1. t-zirconia, (100) surface, 9.0 Å thick film: HSE06@PBE calculated electronic band gap 4.7 eV; vs measured: bulk ZrO2 (tetragonal, P42/nmc): band gap = 5.8 eV
2. trigonal YScInN3 (yttrium scandium indium nitride) in P3m1, no. 156, (11-20) surface, 10.0 Å thick film: r2SCAN meta-GGA calculated electronic band gap 1.3 eV
3. Cu2GaAlO4 in P-3m1: HSE06 hybrid DFT calculated electronic band gap 2.7 eV; vs measured: CuAl0.5Ga0.5O2 (alloy, R-3m): band gap = 2.84 eV (optical absorption)
4. monoclinic In5B2AlP8 in Pm, no. 6: HSE06@PBE calculated electronic band gap 0.9 eV
5. sphalerite-type cadmium telluride, (110) surface, 9.4 Å thick film: PBE0@PBE calculated electronic band gap 2.7 eV; vs measured: bulk CdTe (zinc blende, F-43m): band gap = 1.5 eV
6. CdI2-type tin diselenide: HSEsol calculated electronic band gap 0.9 eV; vs measured: band gap = 1.02 eV
7. orthorhombic tin monoxide in Pmn21, no. 31: HSE06@PBE calculated electronic band gap 2.0 eV; vs measured: SnO (P4/nmm): band gap = 0.7 eV (indirect, approximate)
8. NbMo intermetallic, (100) surface slab, around 8 angstroms thick, outermost molybdenum swapped out for tungsten: RPBE calculated electronic band gap 0.0 eV